Computed values

[DFT (PBEsol)] B2 NiAl (Pm-3m) (remark: without LO-TO splitting): top zone-centre optical mode = 304 1/cm
[GFN1-xTB (tight binding)] hexagonal close-packed ruthenium metal, 9 GPa (remark: without LO-TO splitting): top zone-centre optical mode = 233 1/cm
[DFT (LDA)] C1 O4 Zr1 (I4₁/amd) (remark: without LO-TO splitting): top zone-centre optical mode = 1005 1/cm
[DFT (r2SCAN)] AuGa2 (Fm-3m), -1.2% uniaxial strain along [001] (remark: without LO-TO splitting): top zone-centre optical mode = 150 1/cm
[DFT (PBEsol)] CaC2-type lanthanum dicarbide, 8 GPa (remark: without LO-TO splitting): top zone-centre optical mode = 1674 1/cm
[DFT (PBEsol)] KF (potassium fluoride) (Fm-3m) (remark: without LO-TO splitting): top zone-centre optical mode = 182 1/cm; vs expt.: highest zone-centre phonon = 185.8 cm⁻¹
[DFT (PBEsol)] TaAs (I41md) (remark: without LO-TO splitting): top zone-centre optical mode = 259 1/cm; vs expt.: highest zone-centre phonon = 260.9 cm⁻¹ (non-centrosymmetric body-centred tetragonal, single crystal, 300 K, polarized Raman scattering)
[PET-MAD-S 1.6 (machine-learned potential)] ordered Ta₀.₅Nb₀.₅N (P-3m1) (remark: without LO-TO splitting): top zone-centre optical mode = 668 1/cm
[DFT (PBEsol)] zinc blende aluminium phosphide, +2.25% shear, axes [001] and [110] (remark: without LO-TO splitting): top zone-centre optical mode = 437 1/cm; vs expt.: unstrained AlP (zincblende, F-43m): zone-centre TO phonon = 54.5 meV
[DFT (PBEsol)] Ti2CuAl (P4/mmm) (remark: without LO-TO splitting): top zone-centre optical mode = 318 1/cm
[GFN1-xTB (tight binding)] hexagonal close-packed elemental silver, +1% biaxial strain parallel to (0001) (remark: without LO-TO splitting): top zone-centre optical mode = 167 1/cm
[PET-OMAD-S (machine-learned potential)] Ga2AlAs3 (P3m1) (remark: without LO-TO splitting): top zone-centre optical mode = 355 1/cm